PET-OMat-S (machine-learned potential) predicts that orthorhombic WMoIrAl in Pmmm (remark: without LO-TO splitting) has a maximum zone-center phonon frequency (no LO-TO splitting) of 332 cm-1. DFT-LDA predicts that orthorhombic Sn$_2$GeSi$_5$ in Cmm2 has a polycrystalline transverse sound velocity of 3.499 km/s and an elastic Debye temperature θ$_D$ of 407.1 K. DFT (PBEsol) gives cubic Sr$_2$WAlO$_6$ in Fm$\bar{3}$m an electronic density of states near the Fermi level (within about 0.4 eV) of 0.406 states/eV per atom, a VRH shear modulus G of 105.4 GPa, an aggregate Young's modulus Y (VRH) of 266.5 GPa, a single-crystal elastic constant C11 of 324.7 GPa, a single-crystal elastic constant C12 of 119.7 GPa and a single-crystal elastic constant C44 of 107.4 GPa. r2SCAN meta-GGA predicts that orthorhombic Ta$_5$Ru in Cmmm (+3% uniaxial strain along [100]) has a volume of 17.3 Å^3/atom. DFT (PBEsol) gives trigonal Hf$_3$C$_2$P in P$\bar{3}$m1 a single-crystal elastic constant C33 of 381.5 GPa, a single-crystal elastic constant C44 of 173.8 GPa, a ν$_H$ of 0.210, a longitudinal wave speed c$_L$ in a polycrystal of 5.889 km/s, a polycrystalline transverse sound velocity of 3.568 km/s and an elastic Debye temperature θ$_D$ of 488.5 K. r2SCAN meta-GGA gives orthorhombic YNi$_2$SiAs in Fmm2 a volume of 15.2 Å^3/atom. DFT (PBEsol) predicts that TlHF2 in R-3m (-0.5% uniaxial strain along [0001]) has an E(ε) − E(0) of 0.024 meV per atom and a tension-positive uniaxial stress of -0.079 GPa. HSEsol gives rhombohedral Sn$_2$TiS$_3$Se$_3$ in R3 a calculated smallest direct gap of 1.170 eV. WC gives ScInC in R-3m (on the lattice of ScInO) an electronic density of states near the Fermi level (within about 0.2 eV) of 0.474 states/eV per atom. PET-MAD-S 1.6 (machine-learned potential) predicts that hexagonal ScAg$_2$Zn$_3$ in P6/mmm has a bulk modulus B$_0$ of 87 GPa. DFT (PBEsol) predicts that Mg3Hf5ZrIn3 in P-1 has a calculated electronic band gap of 0.00 eV. PET-OMAD-S+D3(BJ) (machine-learned potential) predicts that hexagonal LaTeCl in P6$_3$mc has a single-crystal elastic constant C44 of 35.77 GPa and a ν$_H$ of 0.263. PET-OMat-S (machine-learned potential) gives monoclinic InGa$_3$N$_3$As in Cm (+3% biaxial strain in the (010) plane) an E(ε) − E(0) of 16.21 meV per atom and a direction-averaged in-plane stress σ$_{ip}$ (positive for tension) of 5.591 GPa. LC-ωPBE gives rhombohedral thallium(I) nitrate in R3m (on the lattice of KNO3) a calculated smallest direct gap of 9.333 eV. r2SCAN meta-GGA predicts that rhombohedral Bi$_6$WO$_{12}$ in R$\bar{3}$ has a lowest optical phonon frequency at Γ (imaginary shown as negative) of 63.79 cm-1, an average high-frequency dielectric constant of 6.026, a long-wavelength refractive index n$_∞$ averaged over polarisation directions of 2.455 and an optical birefringence (extraordinary minus ordinary) of 0.010. rev-vdW-DF2 predicts that MgAl2Te4 in R-3m has a lowest optical phonon frequency at Γ (imaginary shown as negative) of 29.13 cm-1, an orientation-averaged phonon thermal conductivity at 300 K of 4.891 W/(m K), a 300 K lattice thermal conductivity (LTC) transverse to the c axis of 6.870 W/(m K), a lattice thermal conductivity in the c direction at 300 K of 0.932 W/(m K) and an isotropic average of the lattice thermal conductivity tensor at 300 K in the absence of isotopic disorder of 5.096 W/(m K). GW (G0W0 from r2SCAN) predicts that monoclinic Ag$_2$HgCl$_2$Br$_2$ in C2 (+2.25% shear strain between [001] and [010]) has a calculated electronic band gap of 2.95 eV. PET-OMAD-S (machine-learned potential) gives tetragonal dinickel boride in I4/mcm (+2.4% uniaxial strain along [001], other dimensions held) (remark: without LO-TO splitting) a maximum zone-center phonon frequency (no LO-TO splitting) of 476 cm-1. PET-OMAD-S (machine-learned potential) gives monoclinic Al$_2$PAs in C2/m an elastic Debye temperature θ$_D$ of 393.8 K. In experiments on unstrained SrCuSeF (P4/nmm), the volume is 18.25 Å³/atom (diffraction). HISS predicts that tetragonal SrCuSeF in P4/nmm (-2% uniaxial strain along [110]) has a volume of 18.2 Å^3/atom. HSE06 hybrid DFT predicts that PdAg3 in Pm-3m (remark: doubtful: it includes the strain energy of another functional's geometry) has a formation energy of -0.11 eV atom⁻¹. r2SCAN meta-GGA gives trigonal MgHgTe$_2$ in P3m1 (remark: without LO-TO splitting) a maximum zone-center phonon frequency (no LO-TO splitting) of 242 cm-1. When unstrained InGaO3 (β-Ga2O3 type, C2/m) is measured, the band gap is 3.3 eV (approximate). PBE0 predicts that rhombohedral InGaO$_3$ in R3c (+0.75% biaxial strain in the (0001) plane) has a calculated electronic band gap of 4.03 eV. rVV10 gives triclinic vanadium pentoxide in P$\bar{1}$ (+2% uniaxial strain along [100]) an E(ε) − E(0) of 0.457 meV per atom and a tension-positive uniaxial stress of 0.527 GPa.